Within DFT-HSE06, monoclinic CaGa2O4 is found to have a computed band gap of 4.88 eV.
Within DFT-r2SCAN, ZrCoNi [Imma] is found to have a computed band gap of 0.00 eV.
LiGa(BO3)(OH)·H2O [Cc, #9] was studied in DFT-HSE06, where its computed band gap equals 6.44 eV.
RaSr23Zr4O32 [Cmmm] was studied in DFT-r2SCAN, where its computed band gap equals 3.88 eV.
Within DFT-HSE06, GaSiO3 [P-31m, #162] is found to have a computed band gap of 5.52 eV.
In experiments on CuSCN (R3m), the band gap is 3.6 eV (beta, hexagonal (rhombohedral), powder, UV-visible absorption). 3R β-CuSCN [R3m] was studied in DD-RSH-CAM with spin-orbit coupling, where its computed band gap equals 4.67 eV.
Cu2Ga2Te3S [C2, #5] was studied in an optimally tuned hybrid with spin-orbit coupling, where its computed band gap equals 1.43 eV.
Within an optimally tuned hybrid with spin-orbit coupling, petedunnite (CaZnSi2O6) is found to have a computed band gap of 7.81 eV.
Within DFT-HSE06, Ba3In2O5Te [P4/mmm] is found to have a computed band gap of 0.69 eV.
CsSnTeSe2 [P-1, #2] was studied in DFT-HSE06, where its computed band gap equals 1.19 eV.
SrPdZr7O16 [P1, #1] (without spin polarization) was studied in r2SCAN0, where its computed band gap equals 4.92 eV.
MnHf14ZrO32 [P1, #1] was studied in DFT-r2SCAN, where its computed band gap equals 2.24 eV.
FeZn7 [Pm-3] was studied in DFT-r2SCAN, where its computed band gap equals 0.00 eV.
Within G0W0 with spin-orbit coupling, ZnBeTe2 [P-4m2, #115] is found to have a computed band gap of 2.71 eV.
Ag3MnF7 [P4/mnc, #128] was studied in r2SCAN+rVV10, where its computed band gap equals 1.48 eV.
InSbS [C2/m, #12] was studied in rev-vdW-DF2, where its computed band gap equals 0.73 eV.